Simulation summary

With GGA-PBE, we obtain for VAg₄Cd in Cmc2₁ a unit-cell parameter a of 5.650 Å, a cell parameter along the b axis of 9.384 Å and a cell parameter along the c axis of 8.422 Å. With GGA-PBEsol, we obtain for CoZn₅O₆ in P3m1 a unit-cell parameter a of 3.223 Å, a cell parameter along the c axis of 15.70 Å, a density ρ of 5.668 g cm⁻³, a ⟨dNN⟩ of 1.965 Å, a shortest Co–neighbor distance in the first coordination shell of 1.947 Å and a distance from cobalt to the furthest atom in its first coordination sphere of 1.958 Å. Calculations on CdHgSe2 in P-4m2 with GGA-PBE yield a unit-cell parameter a of 4.415 Å, a cell parameter along the c axis of 6.223 Å, a density ρ of 6.446 g cm⁻³, a ⟨dNN⟩ of 2.695 Å, a shortest Se–neighbor distance in the first coordination shell of 2.689 Å and a distance from selenium to the furthest atom in its first coordination sphere of 2.713 Å. Experiment gives K2Se3 (Cmc21) a = 7.692, b = 10.408, c = 7.717 Å (diffraction, on the paper's own axes) and a density of 3.31 g/cm³ (directly measured, not X-ray density). With DFT-LDA, we obtain for K₂Se₃ in Cmc2₁ a unit-cell parameter a of 7.373 Å, a cell parameter along the b axis of 10.20 Å, a cell parameter along the c axis of 7.270 Å, a density ρ of 3.828 g cm⁻³, a ⟨dNN⟩ of 2.741 Å and a shortest K–neighbor distance in the first coordination shell of 3.188 Å. With GGA-PBEsol, we obtain for Ti₂P₄Se in P6̄m2 a unit-cell parameter a of 4.216 Å, a cell parameter along the c axis of 10.06 Å, a density ρ of 3.203 g cm⁻³ and a ⟨dNN⟩ of 2.352 Å. Calculations on PtPdSi₂ in Pmn2₁ (ε_biax = +1.6% in the (001) plane) with DFT-LDA yield a unit-cell parameter a of 3.584 Å, a cell parameter along the b axis of 5.630 Å, a cell parameter along the c axis of 5.863 Å, a density ρ of 10.04 g cm⁻³, a ⟨dNN⟩ of 2.423 Å and a shortest Pt–neighbor distance in the first coordination shell of 2.431 Å. Calculations on CrBiMoSb₃ in Pm (ε_[100] = +1.2%, uniaxial) with GGA-PBEsol yield a unit-cell parameter a of 6.253 Å, a cell parameter along the b axis of 3.206 Å, a cell parameter along the c axis of 6.936 Å, a density ρ of 8.628 g cm⁻³, a ⟨dNN⟩ of 2.718 Å and a shortest Mo–neighbor distance in the first coordination shell of 2.710 Å. With PBE+U, we obtain for Li₂Gd₃Au₇Sn₂ in Pnnm a unit-cell parameter a of 9.315 Å, a cell parameter along the b axis of 14.03 Å and a cell parameter along the c axis of 4.554 Å. With DFT-LDA, we obtain for CoNi₂Si₆ in Immm (ε_biax = -1.6% in the (001) plane) a unit-cell parameter a of 3.699 Å, a cell parameter along the b axis of 5.237 Å, a cell parameter along the c axis of 11.40 Å, a density ρ of 5.185 g cm⁻³, a ⟨dNN⟩ of 2.275 Å and a shortest Ni–neighbor distance in the first coordination shell of 2.279 Å. When unstrained Si3N4 (β (hP14), P63/m) is measured, a = 7.608, c = 2.911 Å. When unstrained Si3N4 (β, P63/m) is measured, the density is 3.1 g/cm³ (ceramic, hot-pressed). Calculations on β-Si₃N₄ (ε_biax = -0.75% in the (0001) plane) with GGA-PBE yield a unit-cell parameter a of 7.606 Å, a cell parameter along the c axis of 2.936 Å, a density ρ of 3.167 g cm⁻³, a ⟨dNN⟩ of 1.736 Å, a shortest Si–neighbor distance in the first coordination shell of 1.733 Å and a distance from silicon to the furthest atom in its first coordination sphere of 1.745 Å. Calculations on Na₂Sb₄O₁₁ in R3̄c (ε_biax = +1% in the (101̄0) plane) with r²SCAN yield a unit-cell parameter a of 6.209 Å, a cell parameter along the c axis of 36.01 Å, a density ρ of 5.821 g cm⁻³, a ⟨dNN⟩ of 2.037 Å, a shortest Sb–neighbor distance in the first coordination shell of 1.969 Å and a distance from antimony to the furthest atom in its first coordination sphere of 2.046 Å. With GGA-PBEsol, we obtain for a sheet of MgI2 a unit-cell parameter a of 4.128 Å, a ⟨dNN⟩ of 2.909 Å and a thickness between the outermost atoms of 3.336 Å. Calculations on Cr3PdSi6 in C2/m with GGA-PBE yield a unit-cell parameter a of 5.879 Å, a cell parameter along the b axis of 3.688 Å, a cell parameter along the c axis of 13.50 Å and a β angle of the conventional unit cell of 97.80 deg. With r²SCAN, we obtain for La₃Ag₃Si₂Ge in P6̄ (ε_biax = -0.5% in the (0001) plane) a unit-cell parameter a of 7.349 Å, a cell parameter along the c axis of 4.413 Å, a density ρ of 6.993 g cm⁻³, a ⟨dNN⟩ of 2.898 Å, a shortest Si–neighbor distance in the first coordination shell of 2.808 Å and a distance from silicon to the furthest atom in its first coordination sphere of 3.123 Å. Calculations on CdMgZn2Se4 in P-42m (+0.8% biaxial strain in the (110) plane) with GGA-PBE yield a unit-cell parameter a of 5.896 Å, a cell parameter along the c axis of 6.016 Å, a density ρ of 4.633 g cm⁻³, a ⟨dNN⟩ of 2.539 Å, a shortest Cd–neighbor distance in the first coordination shell of 2.668 Å and a distance from cadmium to the furthest atom in its first coordination sphere of 2.673 Å. Calculations on Lu₂Mn₃Sb₃O₁₄ in C2/m with PBE+U yield a unit-cell parameter a of 12.46 Å, a cell parameter along the b axis of 7.307 Å, a cell parameter along the c axis of 7.191 Å and a β angle of the conventional unit cell of 124.6 deg. With GGA-PBEsol, we obtain for RbCu₃HfSe₄ in P4̄3m a unit-cell parameter a of 6.205 Å, a density ρ of 5.356 g cm⁻³ and a ⟨dNN⟩ of 2.551 Å. Calculations on CsCrP₂Se₇ in C2 (ε_[100] = +1%, uniaxial) with GGA-PBE yield a unit-cell parameter a of 9.320 Å, a cell parameter along the b axis of 10.27 Å, a cell parameter along the c axis of 7.428 Å, a density ρ of 3.779 g cm⁻³, a ⟨dNN⟩ of 2.397 Å and a shortest Cr–neighbor distance in the first coordination shell of 2.542 Å. Calculations on Li₂Pt₇Pd₇ in Cm (ε_biax = +0.8% in the (010) plane) with GGA-PBE yield a unit-cell parameter a of 9.673 Å, a cell parameter along the b axis of 5.488 Å, a cell parameter along the c axis of 9.665 Å, a density ρ of 14.56 g cm⁻³, a ⟨dNN⟩ of 2.741 Å and a shortest Li–neighbor distance in the first coordination shell of 2.744 Å. Calculations on ZnSnS₂ in P6̄m2 (at a pressure of 1 GPa) with rev-vdW-DF2 yield a unit-cell parameter a of 3.819 Å, a cell parameter along the c axis of 16.62 Å, a density ρ of 3.925 g cm⁻³, a ⟨dNN⟩ of 2.429 Å, a shortest Zn–neighbor distance in the first coordination shell of 2.230 Å and a distance from zinc to the furthest atom in its first coordination sphere of 2.230 Å. Calculations on ZnSnO₃ in C2/m with GGA-PBEsol yield a unit-cell parameter a of 11.13 Å, a cell parameter along the b axis of 3.219 Å, a cell parameter along the c axis of 8.184 Å, a density ρ of 5.709 g cm⁻³, a ⟨dNN⟩ of 1.982 Å and a β angle of the conventional unit cell of 112.9 deg. Experimentally, Hf2Cu (I4/mmm) has a = 3.164, c = 11.153 Å (C11b). Calculations on MoSi2-type Hf2Cu in I4/mmm with r²SCAN yield a unit-cell parameter a of 3.155 Å, a cell parameter along the c axis of 11.17 Å, a density ρ of 12.56 g cm⁻³ and a ⟨dNN⟩ of 2.832 Å. With r2SCAN+rVV10, we obtain for W₂Mo₂Te₅SSe₂ in Cm (ε_biax = -2.4% in the (100) plane) a unit-cell parameter a of 28.58 Å, a cell parameter along the b axis of 3.349 Å, a cell parameter along the c axis of 5.794 Å, a density ρ of 8.481 g cm⁻³, a ⟨dNN⟩ of 2.567 Å and a shortest Te–neighbor distance in the first coordination shell of 2.696 Å. Calculations on Y₂Al₅BN₈ in P3m1 with GGA-PBE yield a unit-cell parameter a of 3.241 Å, a cell parameter along the c axis of 20.84 Å, a density ρ of 3.815 g cm⁻³, a ⟨dNN⟩ of 1.885 Å, a shortest Y–neighbor distance in the first coordination shell of 2.118 Å and a distance from yttrium to the furthest atom in its first coordination sphere of 2.346 Å.